Formula  Space group  Case  Functional  Remark  Result  observed
In3AlGa2P3As3  P31m  neutral antisite In on the P sublattice, 36-atom supercell, elemental reference states  r2SCAN meta-GGA  doubtful: it includes the strain energy of another functional's geometry  defect formation energy 2.4 eV  -
Pd3PtSe4S4  P-1  -  DFT-LDA  doubtful: it relaxed to a cell whose proportions differ from the given one's by over 8%  ΔHf -0.3 eV per atom  -
CuSeO4  Cmcm  -  PBE+D3(BJ)  -  net spin moment 0.2 μ_B/atom  -
δ-HfN  -  neutral N self-interstitial, Hf-rich environment, 32 atoms per supercell  SevenNet-l3i5 (machine-learned potential)  -  defect formation energy 5.9 eV  -
MgY2NiCu  Cmmm  -  DFT-LDA  -  ΔHf -0.3 eV per atom  -
TaSi3C2Ge2  Cm  Sb substituting for Si (site 1 of 3), 1 in 9  MACE-MPA-0 (machine-learned potential)  -  substitution energy 1.9 eV  -
Nb2CN  Imm2  O at the N position, substitution level 1/8  MACE-MPA-0 (machine-learned potential)  -  substitution energy -1.2 eV  -
SnCuO2  P4mm  2D form, 3 layers thick  r²SCAN+D3(BJ)  doubtful  E_vac − EF 5.4 eV  -
NbMoReS6  -  neutral S vacancy (next to 2 Nb and 1 Re) in a sheet, 27-atom supercell  r2SCAN meta-GGA  -  thickness between the outermost atoms 3.223 Å; mean outward relaxation of the nearest neighbours around the defect -0.001 Å; largest host-atom relaxation distance 0.102 Å  -
Zr5Al2C3  C2/m  -  r2SCAN meta-GGA  -  DOS near EF (about ±0.4 eV) 0.307 states/eV per atom  -
B1 MnO(001) surface  -  film thickness 17.4 Å  vdW-DF-C09  not the ground state  E_vac − EF 3.0 eV  -
ZnTiO2Cl2  Pmm2  sheet, 2 layers  PBE+D3(BJ)  doubtful  E_vac − E_CBM 5.3 eV  -
MgCd2Zn3O6  Cm  neutral O vacancy (site 1 of 6), 36-atom supercell, elemental reference states  GGA-PBE  -  defect formation energy 2.3 eV  -
MgZn2O3  P63mc  neutral O self-interstitial, 36-atom supercell  r²SCAN0  -  calculated widest gap in the density of states around EF 4.199 eV; calculated energy gap between occupied and unoccupied states 4.199 eV  MgZn2O3 (alloy, P63mc): band gap = 3.99 eV (film, optical transmission)
BaClBr(100) surface  P4/nmm  film thickness 7.4 Å  rev-vdW-DF2  doubtful: it includes the strain energy of another functional's geometry  surface energy per unit area 0.4 J m-2  -
Pt2Ge3  Pnma  (001) surface, 9.3 Å film  r2SCAN meta-GGA  -  DOS near EF (about ±0.2 eV) 0.305 states/eV per atom  -
ordered Sn0.5Ge0.5O2  Pmmm  -  rigid-ion Morse (force field)  -  bulk modulus K 244 GPa  -
AgTlSe  Pnma  Cl at the Se position, substitution level 1/8  GGA-PBE  -  lattice parameter a 8.412 Å; lattice parameter b 4.727 Å; cell parameter along the c axis 7.784 Å; mean distance between the dopant and its 3 nearest neighbours 3.058 Å; ΔV_atom/V_atom 1.577 %  -
PtCuAl4  P4/mmm  -  GGA-PBEsol  -  DOS near EF (about ±0.4 eV) 0.347 states/eV per atom  -
RuCuAl4(100) surface  P4/nmm  film thickness 10.3 Å  PBE+rVV10L  -  E_vac − EF 4.4 eV  -
ordered W0.25Mo0.75C  P63/mmc  S at the C position (next to 6 Mo), substitution level 1/16  GGA-PBE  -  DOS near EF (about ±0.4 eV) 0.327 states/eV per atom  -
Sb2AsS2  C2/m  neutral As vacancy, 30-atom supercell  rSCAN  -  DOS near EF (about ±0.4 eV) 0.135 states/eV per atom  -
MgCdZn2O4  Amm2  (010) surface, 8.0 Å film  PBE+D3(BJ)  doubtful: it includes the strain energy of another functional's geometry  surface energy per unit area 2.5 J m-2  -
PtNi2(010) surface  P21/m  film thickness 6.7 Å  GGA-PBEsol  -  net spin moment 0.6 μ_B/atom  -